{"compound": "H₄GeNCl₃", "space_group": "R3", "system": "external pressure of 0.5 GPa", "method": "evGW@r²SCAN", "theoretical E_g (direct) [eV]": 5.055}
{"compound": "CaMgPH", "space_group": "R3̄m", "system": "biaxial ε_∥ = +2%, (112̄0) plane", "method": "HSE03", "theoretical energy band gap [eV]": 1.9}
{"compound": "ZrPd₂In", "space_group": "P6₃/mmc", "method": "GGA-PBEsol", "frequency of the lowest Γ-point optical mode (negative values denote imaginary frequencies) [cm-1]": 58.56, "phonon-induced electrical resistivity parallel to the basal plane at 300 K [μΩ cm]": 21.04, "c-axis ρ_e-ph at 300 K [μΩ cm]": 28.40, "electron-phonon coupling parameter": 0.398, "conduction-electron mean free path at 300 K [nm]": 5.500, "experiment": "ZrPd2In (Fm-3m): electron–phonon coupling constant 0.56 (polycrystal, by McMillan's formula, McMillan formula)"}
{"compound": "Ru₂NiGa₃", "space_group": "P4/mmm", "method": "GGA-PBEsol", "unit cell dimension a [Å]": 2.990, "lattice parameter c [Å]": 8.663, "density [g/cc]": 10.07, "average nearest-neighbor distance [Å]": 2.550, "average nearest-neighbor distance around Ga (CN = 14) [Å]": 2.730}
{"compound": "MgZrRh", "space_group": "P4/nmm", "method": "HSE", "average volume per atom [Å³ per atom]": 18}
{"compound": "Li₄CuNI₂", "space_group": "Immm", "method": "DFT-LDA", "remark": "without LO-TO splitting", "top zone-centre optical mode [cm-1]": 682}
{"compound": "ordered CdSnAs₀.₅PSb₀.₅", "space_group": "C2", "method": "r²SCAN", "E_form [eV per atom]": -0.1}
{"compound": "Ca₄OS₃", "space_group": "Pmn2₁", "system": "strained +2.4% in shear between [100] and [010]", "method": "PET-MAD-S 1.6 (machine-learned potential)", "strain energy [meV per atom]": 0.212, "tangential stress [GPa]": 0.112}
{"compound": "ordered Hg₀.₇₅Zn₀.₂₅S₀.₂₅Te₀.₇₅", "space_group": "R3m", "system": "biaxial ε_∥ = +2.4%, (112̄0) plane", "method": "HISS", "theoretical energy band gap [eV]": 0.7}
{"compound": "ZrAl₂Mn₃", "space_group": "P4/mmm", "method": "DFT-LDA", "remark": "doubtful: it relaxed to a cell whose proportions differ from the given one's by over 8%", "total magnetic moment per atom [Bohr magnetons per atom]": 0.7}
{"compound": "MgCuAl", "space_group": "P6̄2m", "method": "PET-OMat-S (machine-learned potential)", "frequency of the lowest Γ-point optical mode (negative values denote imaginary frequencies) [cm-1]": 113.0}
{"compound": "Ti2Ni3Pd3", "space_group": "C222", "method": "DFT-LDA", "average volume per atom [Å³ per atom]": 13}